Calculated properties

[r²SCAN] Ag4FeSbO6 (space group C2/c): largest local spin magnetic moment μ_spin = 4.100 μB
[r²SCAN] hafnium sulfide (HfS₂), two-dimensional (2D) nanosheet: conduction band minimum below the vacuum level = 5.03 eV
[GFN1-xTB (tight binding)] tetragonal ordered Si₀.₅Ge₀.₅ (space group I4̄m2, #119) (remark: without LO-TO splitting): ω_max(Γ) = 433 1/cm [observed: Si0.5Ge0.5 (diamond-type random alloy, Fd-3m): highest zone-centre phonon = 490 cm⁻¹ (film, 300 K, Raman scattering)]
[HSE06@PBE] monoclinic ordered Mg₀.₃₇₅Cd₀.₃₇₅Zn₀.₂₅S (space group C2/m, #12), at 4.5 GPa: calculated bandgap energy = 1.74 eV
[PBEsol] monoclinic hafnium molybdenum nitride (HfMo₂N₃) (space group C2/m, #12) (remark: without LO-TO splitting): ω_max(Γ) = 605 1/cm
[LDA] monoclinic CrPS₄ (space group C2/m, #12), -0.75% biaxial strain in the (001) plane: magnetic moment = 0.50 Bohr magnetons per atom
[PBE+U] Cr2MnF12 (space group I-42d): cell volume per atom = 15.4 A^3/atom
[PBE] orthorhombic Na₂HgGeO₄ (space group Pmm2, #25): cell volume per atom = 12.7 A^3/atom
[PET-OMAD-S (machine-learned potential)] paraelectric LiNbO₃, +3% biaxial strain in the (0001) plane: cell volume per atom = 11.0 A^3/atom [observed: unstrained LiNbO3 (R-3c): volume = 10.29 Å³/atom (diffraction)]
[LDA] Ti2Ni2GaP (space group R3m): calculated min. direct gap = 0.483 eV
[optB88-vdW] PdMoTe4 (space group P2/m): cell volume per atom = 27.2 A^3/atom
[B3PW91] CsPbI2Br (space group P4/mmm): calculated bandgap energy = 2.06 eV
[PBE] orthorhombic ordered Ba₀.₅Sr₀.₅ZrO₃ (space group Amm2, #38), +1.12% shear strain between [100] and [010] (remark: doubtful): harmonic average of the effective mass of holes over crystal directions = 1.333 mₑ
[SevenNet-l3i5 (machine-learned potential)] tetragonal MnFe₂Ni₉ intermetallic (space group P4/mmm, #123): ΔHf = -0.08 eV/atom
[HSE06] trigonal HfSnS₂Se₂ (space group P3m1, #156): calculated min. direct gap = 2.153 eV
[PBE] monoclinic Si₂CGe (space group Cm, #8), +1% biaxial strain in the (010) plane (remark: doubtful: the k-mesh, or the interpolation on it, may be too coarse): density of states N(E) averaged over approximately EF ± 0.2 eV = 0.143 states/eV per atom
[PET-MAD-S 1.6 (machine-learned potential)] MgCd3Se4 (space group Amm2): cell volume per atom = 28.2 A^3/atom
[PBEsol] tetragonal ordered Sr₀.₅Ca₀.₅HfO₃ (space group P4/mmm, #123): ΔHf = -3.41 eV/atom
[r²SCAN] tetragonal tantalum nitride (TaN) (space group I4₁md, #109), -2% biaxial strain in the (001) plane: unit-cell parameter a = 2.848 Å, cell length c = 10.35 Å, calculated density = 15.43 g/cm3, mean nearest-neighbor separation = 2.185 Å, minimum distance from N to its nearest neighbors = 2.185 Å, maximum distance from N to its first-shell neighbors = 2.247 Å [observed: unstrained TaN (hexagonal, P-62m): density = 14.1 g/cm³ (directly measured, not X-ray density)]
[PBE] diamond-cubic Ge (space group Fd3̄m, #227): calculated density = 5.057 g/cm3, mean nearest-neighbor separation = 2.493 Å, unit-cell parameter a = 5.757 Å, min. NN distance for Ge = 2.493 Å [observed: density = 5.35 g/cm³ (diamond type), a = 5.658 Å (diamond, table headed low temperature)]
[MACE-MPA-0 (machine-learned potential)] Pd2InSb (space group P21), at 4 GPa: cell volume per atom = 18.2 A^3/atom
[HSEsol] orthorhombic ordered Cd₀.₄Zn₀.₆Se₀.₈Te₀.₂ (space group Imm2, #44), +3% biaxial strain in the (001) plane: calculated min. direct gap = 1.318 eV
[PET-MAD-S 1.6 (machine-learned potential)] trigonal ordered Ga₀.₅Al₀.₅P (space group P3m1, #156), +0.8% uniaxial strain along [0001] (remark: without LO-TO splitting): ω_max(Γ) = 431 1/cm
[GW (G0W0 from PBE)] tetragonal ordered Sc₀.₅In₀.₅N (space group P4/mmm, #123): calculated bandgap energy = 0.86 eV
[PBEsol] tetragonal lithium titanium cobalt carbide (LiTiCo₆C₂) (space group P4/mmm, #123): magnetic moment = 0.11 Bohr magnetons per atom
[PBE] trigonal ordered K₀.₅Na₀.₅Cl (space group P3̄m1, #164), +1.5% biaxial strain in the (0001) plane: ε(0) = 6.7
[PET-OMat-S+D3(BJ) (machine-learned potential)] rhombohedral aluminum phosphide (AlP) (space group R3̄m, #166): B0 = 78 GPa [observed: AlP (F-43m): bulk modulus = 95 GPa]
[CHGNet 0.3.0 (machine-learned potential)] monoclinic HfTi₂Nb₃C₅N (space group Cm, #8): cell volume per atom = 11.2 A^3/atom
[PET-OMAD-S (machine-learned potential)] orthorhombic tantalum oxide (Ta₂O₅) (space group Cmmm, #65), +3% biaxial strain in the (001) plane, other dimensions held: E_strain = 40.36 meV atom⁻¹, half-trace of the in-plane stress tensor (compression negative) = 14.53 GPa
[r²SCAN] 4H-ZnS: calculated bandgap energy = 2.77 eV [observed: band gap = 3.85 eV (4H)]
[mBJ] Al2NP (space group R3m): conduction-band effective mass = 0.26 mₑ
[PBEsol] monoclinic ordered Mg₂Cd₀.₅Hg₀.₅As₂ (space group Pm, #6): calculated density = 5.502 g/cm3, mean nearest-neighbor separation = 2.699 Å, unit-cell parameter a = 6.817 Å, lattice parameter b = 4.274 Å, cell length c = 7.354 Å, β angle of the conventional unit cell = 90.36 deg